Calculated properties

Zn3FeTeSe3 [Pmm2] was studied in hybrid DFT (HSE06), where its calculated energy gap equals 1.91 eV.
Measurements on LuFe2Ge2 (I4/mmm) find a band gap of 0 eV (metallic, no gap). Within PBEsol+DMFT at 600 K with a fixed double counting, paramagnetic, tetragonal LuFe2Ge2 [I4/mmm] (double counting: fixed, kelvin: 600) is found to have an E_g (DMFT, paramagnetic) of 0.0 eV, a DMFT mass enhancement of 3.4, a γ_DMFT per f.u. of 58.6 mJ/(mol K²), a largest screened local moment along one axis from paramagnetic DMFT of 1.5 μB and a largest unscreened (instantaneous) local moment along one axis within DMFT of 2.21 μB.
Within PBE force theorem, tetragonal K2LiCrF6 [P4/mmm] (transition: Néel) is found to have a θ_CW (magnetic force theorem) of -110 K, a width of the magnon spectrum from force-theorem calculations of 36 meV and a spin-wave velocity (magnetic force theorem) of 12.9 km s⁻¹.
Within DFT-PBE, tetragonal Tl3CoCl5 [I4/mcm] is found to have a largest local moment of 2.35 μB, a magnetization of 0.00 T and an energy by which FM order is favored over the best competing order of -2 meV per magnetic atom.
trigonal TaBe2C2 [P-3m1] (spin polarisation off) was studied in DFT-PBE, where its volume per atom equals 8.6 A^3/atom.
Within DFT-PBE, trigonal HfNbSnB [P-3m1] is found to have a net magnetization of 0.00 μ_B/atom.
Within DFT (r2SCAN), Ho5In3 [I4/mcm] is found to have a ρ_calc of 8.57 g cm⁻³, a ΔE vs. competing phases of 29 meV atom⁻¹ and a DOS(E_F) of 0.58 per eV per atom.
orthorhombic NaZnGeF7 [Ima2] was studied in hybrid DFT (HSE06), where its volume per atom equals 14.3 A^3/atom.
Within DFT (r2SCAN), GaNbO4 [P-421m] is found to have a net magnetization of 0.00 μ_B/atom.
monoclinic Si3O4BrCl3 [C2] was studied in DD-r2SCANH with spin-orbit coupling, where its calculated energy gap equals 9.76 eV.
Within r2SCAN+U, triclinic Y4CuCo3O12 [P-1] is found to have a volume per atom of 10.5 A^3/atom.
Within r2SCAN+U, tetragonal spinel CuFe2O4 is found to have a volume per atom of 10.6 A^3/atom.
cubic CsAgMnF6 [F-43m] was studied in r2SCAN+U, where its largest local moment equals 2.59 μB, its magnetization equals 0.00 T and its energy by which FM order is favored over the best competing order equals -2 meV per magnetic atom.
Within hybrid DFT (HSE06), trigonal Cs3NaCl2 [P-3m1] is found to have a calculated energy gap of 0.00 eV.
Sc2ClF5 [Cmmm] was studied in hybrid DFT (HSE06), where its calculated smallest direct gap equals 6.10 eV.
tetragonal BiCu2O4 [I4_1/a] was studied in DFT (r2SCAN), where its volume per atom equals 11.6 A^3/atom.
Within PBEsol+U+V, tetragonal RbMn2P2H [I4mm] (element: Mn) is found to have a mean Hubbard parameter U from linear-response calculations of 5.69 eV, a linear-response inter-site V averaged over the ligands of 0.36 eV and a PBEsol+U+V d-orbital weight at the VBM of 26 %.
NiOs2O6 [R3] was studied in r2SCAN+U, where its largest local moment equals 1.62 μB and its magnetization equals 0.23 T.
Within DFT (r2SCAN), Fe3Co4Al [R-3m] is found to have a ρ_calc of 7.81 g cm⁻³, a ΔE vs. competing phases of -5 meV atom⁻¹, a cohesive energy E_c of 4.87 eV per atom and a DOS(E_F) of 0.15 per eV per atom.
tetragonal RuOF3 [P4_2/mnm] was studied in r2SCAN+rVV10, where its heat of formation equals -1.68 eV per atom.
monoclinic K4Ru2H7P4O18 [P2_1/c] was studied in r2SCAN+rVV10, where its ρ_calc equals 3.08 g cm⁻³, its ΔE vs. competing phases equals 15 meV atom⁻¹ and its cohesive energy E_c equals 4.72 eV per atom.
Experimentally, NaAlSiO4 (carnegieite) has a density of 2.51 g/cm³ (specific gravity). NaAlSiO4 [R3] (no spin) was studied in r2SCAN+U, where its ρ_calc equals 2.53 g cm⁻³.
SrCaSn [Pnma] (start: r²SCAN) was studied in G0W0@r2SCAN, where its lowest direct QP gap from one-shot GW starting from r2SCAN equals 0.85 eV and its ΔE_g (direct minus fundamental, G0W0 from r²SCAN) equals 0.00 eV.
Within hybrid DFT (HSE06), orthorhombic LiOH [Imm2] is found to have a calculated smallest direct gap of 7.10 eV.